Within LDA, GaAlAsSb (Pmm2) is found to have a volume of 25 Å³/atom.

Experimentally, unstrained CuInSe2 (I-42d) has a volume of 24.30 Å³/atom (293 K, diffraction). CuInSe2 (P-4m2) (+1% biaxial strain in the (001) plane) was studied in WC, where its volume equals 24 Å³/atom.

Within MS2, WCu (P4/nmm) is found to have a volume of 14 Å³/atom.

MoTi3Si4 (Pmmm) was studied in r²SCAN, where its volume equals 14 Å³/atom.

Mo3Ru5 (Pmm2) was studied in r²SCAN, where its volume equals 14 Å³/atom.

As measured, BaFI (P4/nmm) has a volume of 28.74 Å³/atom (diffraction). Within GGA-PBEsol, BaFI (F-43m) is found to have a volume of 35 Å³/atom.

RuFe2Pd (P4/mmm) (under 8 GPa) was studied in r²SCAN (remark: doubtful), where its volume equals 13 Å³/atom.

BaSr3F8 (R-3m) was studied in GGA-PBEsol, where its volume equals 17 Å³/atom.

Within CHGNet 0.3.0 (machine-learned potential), BaSrTi2O6 (Fm-3m) ((111)-plane biaxial strain: -3%) is found to have a volume of 12 Å³/atom.

Within PET-OMat-S (machine-learned potential), Co2Ni5 (Immm) is found to have a volume of 11 Å³/atom.

HfTi4S3Se7 (P3m1) ((0001)-plane biaxial strain: -2.4%) was studied in r2SCAN+D3(BJ), where its volume equals 21 Å³/atom.

Within MACE-MPA-0 (machine-learned potential), PtTi2 (Fm-3m) is found to have a volume of 19 Å³/atom.

Within rigid-ion Morse (force field), Ba2CaTi3O9 (Cmm2) (remark: doubtful) is found to have a volume of 12 Å³/atom.

spinel Mg2VO4 (spin polarisation off) was studied in LDA, where its volume equals 10 Å³/atom.

When CdTe (F-43m) is measured, the volume is 34.01 Å³/atom (diffraction). Within r²SCAN, zinc-blende CdTe (F-43m) is found to have a volume of 35 Å³/atom.

As measured, NaNCO (R3m) has a volume of 13.93 Å³/atom (diffraction). Within GGA-PBE, NaNCO (R3m) is found to have a volume of 15 Å³/atom.

YMgGe (Cmcm) was studied in MACE-MPA-0 (machine-learned potential), where its volume equals 23 Å³/atom.

Within SevenNet-0 (machine-learned potential), CuAgIn5Sn (P4mm) (under 1.5 GPa) is found to have a volume of 23 Å³/atom.

Within PET-OMat-S (machine-learned potential), K2PtC2 (P-3m1) ((11-20)-plane biaxial strain: +3%) is found to have a volume of 26 Å³/atom.

ScInB2O6 (R-3) was studied in GGA-PBEsol, where its volume equals 10 Å³/atom.

YTlOSe (Pmm2) was studied in GGA-PBEsol, where its volume equals 28 Å³/atom.

Within PBE+D3(BJ), HfSnSe3Te (Cm) ((100)-plane biaxial strain: +1%) is found to have a volume of 27 Å³/atom.

TiPtS2Se2 (P2/m) was studied in r2SCAN+D3(BJ)-ATM, where its volume equals 21 Å³/atom.

Within GGA-PBEsol, Fe5Co2Ni3 (P4/mmm) is found to have a volume of 11 Å³/atom.